| crystal | symmetry | system | method | remark | result | experimental value |
|---|---|---|---|---|---|---|
| alpha-Ti | P63/mmc, no. 194 | +1.5% (0001) biaxial strain | PET-MAD-S 1.6 (machine-learned potential) | - | volume 17.8 Å³ per atom | unstrained Ti (P63/mmc): volume 17.66 Å³/atom (diffraction) |
| SrFe2ZrO6 | P4/mmm | - | MACE-MPA-0 (machine-learned potential) | - | lowest optical phonon at the zone centre (negative if imaginary) -217.8 cm⁻¹ | - |
| MnInGaO4 | R3m | - | SevenNet-l3i5 (machine-learned potential) | not the ground state | bulk modulus 135 GPa | - |
| Sr2HfFeO6 | P4/mmm, no. 123 | - | DFT (PBEsol) | - | density of states within about 0.2 eV of the Fermi level 0.310 states/eV per atom; spin polarisation near the Fermi level -84.89 %; largest spin moment on one atom 2.311 μB | - |
| Ni2Co3AgAl6 | P-3m1, no. 164 | - | revPBE | - | density of states within about 0.4 eV of the Fermi level 0.618 states/eV per atom | - |
| ordered Hf0.25Zr0.75O2 | P-4m2, no. 115 | +1.5% biaxial strain in (001), no Poisson relaxation | PET-OMat-S (machine-learned potential) | - | energy relative to the unstrained cell 8.809 meV/atom; mean in-plane stress, positive in tension 7.899 GPa | - |
| Ir2Cu | I4/mmm, no. 139 | - | DFT (PBEsol) | doubtful: it includes the strain energy of another functional's geometry | energy of formation 0.14 eV per atom | - |
| insoluble anhydrite (CaSO4) | - | - | revPBE | doubtful | hole mass (harmonic mean over directions) 3.707 m_e | - |
| W3MoS8 | Pmm2 | +0.8% biaxial strain in the (010) plane | GFN1-xTB (tight binding) | - | volume 17.4 Å³ per atom | - |
| TiO2 | Pnma | +2.25% shear strain between [100] and [001] | DFT (PBEsol) | without LO-TO splitting | top optical phonon 1003 cm⁻¹ | unstrained TiO2 (P42/mnm): highest zone-centre phonon 828 cm⁻¹ (300 K, polarised Raman) |
| CsSnClIBr | P4/mmm, no. 123 | +1.2% strain applied along the [100] axis | DFT (PBEsol) | - | computed band gap 0.17 eV | - |
| NbVAsP | Imm2, no. 44 | - | optB88-vdW | - | density of states within about 0.2 eV of the Fermi level 0.346 states/eV per atom; mean Fermi velocity 2.478 10⁵ m/s | - |
| Y2Ti2O3S3 | P-4m2, no. 115 | at p = 7.5 GPa | DFT (PBE) | - | net moment 0.10 μB per atom | - |
| GaPN2O | Cm, no. 8 | -3% (001) biaxial strain | HSE06@PBE | - | computed smallest direct gap 5.883 eV | - |
| Al2Zr2O7 | C2/m | at 12 GPa | HSE06@PBE | - | computed smallest direct gap 5.413 eV | - |
| β-NaS | P63/mmc, no. 194 | -3% (11-20) biaxial strain | HSE06@PBE | - | computed smallest direct gap 2.379 eV | - |
| Lu2YSc3O9 | P3m1 | +1.5% biaxial strain in the (0001) plane | DFT (PBEsol) | - | hole mass (harmonic mean over directions) 0.939 m_e; energy relative to the unstrained cell 4.559 meV/atom; mean in-plane stress, positive in tension 4.274 GPa | - |
| Hf2TiN3 | C2/m, no. 12 | -3% axial strain along [001] at fixed cross-section | DFT (PBEsol) | - | density of states within about 0.4 eV of the Fermi level 0.328 states/eV per atom; energy relative to the unstrained cell 16.54 meV/atom; uniaxial stress, positive in tension -16.80 GPa | - |
| Ga3P2As | P3m1 | +2.25% uniaxial strain along [0001], other dimensions held | PET-OMat-S (machine-learned potential) | - | lowest optical phonon at the zone centre (negative if imaginary) 62.09 cm⁻¹ | - |
| oP10-CrB4 | - | - | r2SCAN meta-GGA | - | energy of formation -0.26 eV per atom | - |
| ordered Ga0.625Al0.375N | Cm, no. 8 | +2% axial strain along [001] at fixed cross-section | DFT (PBEsol) | - | mean electron mass 0.21 electron masses | - |
| LuTlTe2 | I4/mcm | - | AM05 | doubtful | hole mass (harmonic mean over directions) 0.430 m_e | - |
| Na2HOI | Pnma, no. 62 | - | PBE+D4 | - | computed band gap 3.41 eV | - |
| ordered Ge1.5Si1.5N4 | Imm2, no. 44 | +1% (001) biaxial strain | mBJ | - | computed band gap 3.52 eV | - |